First-principles data

At the HSE06@PBE level, the (010) Al4CO4 surface [Cmc21, orthorhombic] (8.6 Å slab) shows an electron affinity of 4.6 eV. At the DFT (PBEsol) level, MgIn2P2 [P63/mmc, hexagonal] shows a density of states within about 0.4 eV of the Fermi level of 0.085 states/eV per atom. At the DFT (r2SCAN) level, a neutral B vacancy in YFeB [P4/nmm] (24-atom cell, from the pure elements) (remark: doubtful: it includes the strain energy of another functional's geometry) shows a formation energy of 1.9 eV. According to DFT (r2SCAN), a tungsten-for-scandium substitution (W(Sc)) (8-fold site) in Sc3NiC4 [Immm, orthorhombic] (substituted fraction x = 1/12) has a lattice constant a of 3.409 Å, a lattice constant b of 4.371 Å, a lattice constant c of 11.76 Å, a mean distance from the doped site to its 8 nearest neighbours of 2.315 Å and a change in volume per atom of -1.326 %. At the WC level, the (100) Cd5STe4 surface [Imm2, orthorhombic] (4.5 Å slab) shows an electron affinity of 3.3 eV. According to SCAN+rVV10, Al4GaB7P12 [P3m1, trigonal] (distant dopant pair) (remark: doubtful: it includes the strain energy of another functional's geometry) has an interaction energy of the pair (negative for attraction) of -0.607 eV. According to r²SCAN+D3(BJ), a lanthanum-for-vanadium substitution (La(V)) in 1T-VSe2 (substituted fraction x = 1/9) has a density of states within about 0.4 eV of the Fermi level of 0.548 states/eV per atom, a spin polarisation near the Fermi level of 65.06 %, a net spin moment of the cell of 7.948 μB and a largest spin moment on one atom of 1.474 μB. According to hybrid DFT (HSE06), Cu substituting for Cr in WCr4Ga [F-43m] (1 in 16) has a density of states within about 0.4 eV of the Fermi level of 0.469 states/eV per atom. According to optB88-vdW, Ti6InSb2 [P-62m] has a density of states within about 0.4 eV of the Fermi level of 0.838 states/eV per atom. At the PET-OMat-S (machine-learned potential) level, an aluminum-for-gallium substitution (Al(Ga)) (site 2 of 2) in hexagonal Ga2S3 [P61, hexagonal] (substituted fraction x = 1/12) shows a substitution energy of -1.0 eV. At the hybrid DFT (HSE06) level, Ba3TaNbTiO9 [P3m1] (remark: doubtful: it includes the strain energy of another functional's geometry) shows an energy of mixing from Ba3Ta2TiO9 and Ba3Nb2TiO9 in the P-3m1 structure of -2.883 meV/atom. According to DFT (PBEsol), Gd substituting for Ca in CaF2 [Fm-3m] (1 in 8) has a computed widest gap near the Fermi level of 3.614 eV and a computed gap between filled and empty levels of 0.000 eV. When undoped CaF2 (Fm-3m) is measured, the band gap is 12.0 eV.